[LDA] 1T-TiSe2, at 2 GPa: volume = 19 Å³ per atom; vs experiment: TiSe2 (P-3m1) at ambient pressure: volume 21.60 Å³/atom (diffraction)